Computed values

## Sr2ZnO3 (Pnma), Cd substituting for Zn, 1 in 8
DFT-HSE06 results
calculated max. energy gap near EF: 4.144 eV
calculated gap between the highest occupied and lowest unoccupied levels: 4.144 eV

## tetragonal strontium titanium oxide, As-for-O substitution (AsO) (6-fold site), 1 in 24
DFT-PBEsol results
calculated max. energy gap near EF: 0.564 eV
calculated gap between the highest occupied and lowest unoccupied levels: 0.000 eV
observed: undoped SrTiO3 (perovskite, I4/mcm): band gap 3.26 eV (single crystal, 3 K, optical absorption)

## RbLiCrO4 (P6_3), F-for-O substitution (FO) (5-fold site), 1 in 24
DFT-HSE06 results
calculated max. energy gap near EF: 2.082 eV
calculated gap between the highest occupied and lowest unoccupied levels: 2.037 eV
total magnetic moment per cell: 1 μB
largest on-site spin moment: 0.744 μB

## BaCoSe2O8 (R-3)
DFT-PBEsol results
remark: doubtful
calculated max. energy gap near EF: 0.547 eV

## high-temperature tetragonal niobium oxide phosphate, Sn-for-Nb substitution (SnNb), 1 in 4
DFT-HSE06 results
calculated max. energy gap near EF: 3.290 eV
calculated gap between the highest occupied and lowest unoccupied levels: 1.471 eV
total magnetic moment per cell: 1 μB
largest on-site spin moment: 0.745 μB

## BeY3CrS7 (P63), neutral S interstitial, 24-atom cell
DFT-HSE06 results
remark: not the ground state
calculated max. energy gap near EF: 1.487 eV
calculated gap between the highest occupied and lowest unoccupied levels: 1.487 eV
total magnetic moment per cell: 6 μB
largest on-site spin moment: 3.008 μB

## strontium hafnium oxide (SrHfO3) (R-3)
DD-RSH-CAM results
calculated max. energy gap near EF: 7.661 eV
calculated gap between the highest occupied and lowest unoccupied levels: 7.661 eV
observed: SrHfO3 (cubic perovskite, Pm-3m): band gap 6.1 eV

## Y2CdSe4 (I4_1/amd), S-for-Se substitution (SSe), 1 in 16
N12 results
calculated max. energy gap near EF: 0.579 eV
calculated gap between the highest occupied and lowest unoccupied levels: 0.579 eV